Computed values

## brownmillerite In$_{2}$O$_{5}$Sr$_{2}$ (space group Ima2, #46), under uniaxial strain of -0.5% in the [010] direction
HSE06 results
volume: 16 A^3/atom
experiment: unstrained In2O5Sr2 (Ima2): volume 15.46 Å³/atom (diffraction)

## Ag$_{2}$Ga$_{2}$ScSr (space group P$\bar{3}$m1, #164)
rev-vdW-DF2 results
volume: 22 A^3/atom

## Be$_{2}$Hg$_{6}$S$_{5}$Se$_{3}$ (space group P3m1, #156)
r2SCAN results
volume: 24 A^3/atom

## As$_{2}$BaMn$_{2}$ (space group I4/mmm, #139), under biaxial strain of +2% in the (100) plane
MACE-MPA-0 (machine-learned potential) results
volume: 21 A^3/atom

## Ga$_{2}$Mn$_{3}$Ni$_{3}$ (space group Pmmm, #47)
MACE-MPA-0 (machine-learned potential) results
remark: not the ground state; doubtful: it relaxed to a cell whose proportions differ from the given one's by over 8%
volume: 13 A^3/atom

## CaF$_{6}$Mo (space group Fm$\bar{3}$m, #225)
vdW-DF-C09 results
volume: 18 A^3/atom

## Co2PtNi (space group Pmmm)
PBEsol results
volume: 12 A^3/atom

## AlMo (space group I4$_{1}$/amd, #141)
PET-OMat-S (machine-learned potential) results
volume: 15 A^3/atom

## Ga$_{2}$Hf$_{5}$N$_{3}$ (space group R$\bar{3}$m, #166)
PBEsol results
volume: 14 A^3/atom

## C$_{8}$H$_{6}$N$_{2}$O$_{2}$Se$_{4}$ (space group P$\bar{1}$, #2)
r2SCAN+D3(BJ) results
volume: 13 A^3/atom

## AlC$_{3}$Cr$_{2}$Ta$_{2}$ (space group P6$_{3}$/mmc, #194)
MACE-MPA-0 (machine-learned potential) results
volume: 11 A^3/atom

## Al$_{2}$Co$_{4}$NbTa (space group P4/mmm, #123)
SevenNet-l3i5 (machine-learned potential) results
volume: 13 A^3/atom

## CuSc$_{3}$ (space group Pm$\bar{3}$m, #221)
optB88-vdW results
volume: 20 A^3/atom

## Hf2TiRuO8 (space group C2/m)
r2SCAN results
volume: 12 A^3/atom

## FeNi$_{4}$PdPt$_{2}$ (space group P$\bar{4}$m2, #115), under 3 GPa
EAM (force field) results
volume: 12 A^3/atom

## CaFe$_{4}$Sb$_{12}$ (space group Im$\bar{3}$, #204)
PBEsol results
volume: 22 A^3/atom

## Ag$_{4}$Au$_{5}$Pd (space group Cmmm, #65)
PET-OMat-S (machine-learned potential) results
volume: 18 A^3/atom

## Cs$_{2}$F$_{6}$Si (space group Fm$\bar{3}$m, #225), under biaxial strain of +1% in the (111) plane
HSE06 results
volume: 21 A^3/atom
experiment: unstrained Cs2F6Si (Fm-3m): volume 19.52 Å³/atom (diffraction)

## Mg$_{2}$Pb$_{5}$Se$_{2}$Te$_{5}$ (space group R3m, #160), under biaxial strain of +1% in the (0001) plane
HSE06 results
volume: 31 A^3/atom

## Pt$_{3}$Ta$_{2}$ (space group Cmcm, #63)
PBEsol results
volume: 16 A^3/atom

## AsGe$_{2}$Mg$_{2}$P$_{3}$ (space group Pm, #6)
SevenNet-0 (machine-learned potential) results
volume: 24 A^3/atom

## Ge$_{2}$MoSi$_{4}$Ti$_{2}$ (space group C222, #21), under biaxial strain of +1.5% in the (100) plane
PBEsol results
volume: 14 A^3/atom

## BiO$_{2}$ (space group P4$_{2}$/mnm, #136), TiO2 (rutile) type input geometry
PBEsol results
volume: 15 A^3/atom
experiment: BiO2 (P21/m): volume 23.80 Å³/atom (298 K, diffraction)

## Fe$_{3}$NiPt$_{2}$ (space group C2/m, #12), under 3 GPa
PBEsol results
volume: 13 A^3/atom

## YInI (space group P-3m1)
r2SCAN+D3(BJ) results
volume: 33 A^3/atom

## C$_{7}$Si$_{4}$Ti$_{3}$ (space group R3m, #160), under biaxial strain of +0.8% in the (0001) plane
SevenNet-l3i5+D3(BJ) (machine-learned potential) results
volume: 11 A^3/atom

## BeHg$_{6}$Te$_{7}$ (space group R3, #146)
PET-OMAD-S (machine-learned potential) results
volume: 32 A^3/atom

## As$_{2}$Mg$_{2}$MnO$_{8}$ (space group P$\bar{1}$, #2)
PBEsol results
volume: 12 A^3/atom

## CSe2 (space group Pa-3), at 6 GPa
rVV10 results
volume: 22 A^3/atom

## LiO$_{6}$RuY$_{2}$ (space group C2/m, #12), under 10 GPa
HSE06 results
volume: 10 A^3/atom

## ordered GaTe$_{0.5}$S$_{0.5}$ (space group P3m1, #156), P3m1 site ordering, fraction of unlike pairs = 33%
r2SCAN+D3(BJ) results
volume: 26 A^3/atom

## Nb2SN (space group P63/mmc)
PBEsol results
volume: 13 A^3/atom